Crystal & Symmetry & System & Theory & Remark & Result & experiment \\
\hline
Fe$_6$ZnGe & P4/mmm & -1.6% equibiaxial strain in (001) & r²SCAN & - & atomic volume 11.9 Å^3/atom & - \\
Nb$_2$RuCu & P4/mmm & - & PET-OMat-S (machine-learned potential) & without LO-TO splitting & highest optical phonon frequency at Γ 258 cm^-1 & - \\
BC8 silicon & - & - & PET-OMat-S (machine-learned potential) & without LO-TO splitting & highest optical phonon frequency at Γ 448 cm^-1 & Si (diamond cubic, Fd-3m): highest zone-centre phonon 520 cm⁻¹ (single crystal, micro-Raman) \\
Ag2In & R3m & - & PBEsol & - & phonon-limited basal-plane resistivity at room temperature 6.939 uOhm cm; phonon-limited electrical resistivity ρ$_c$ at room temperature 6.485 uOhm cm; dimensionless electron–phonon coupling λ$_{el}$-ph 0.368; electron MFP at room temperature 15.15 nm & - \\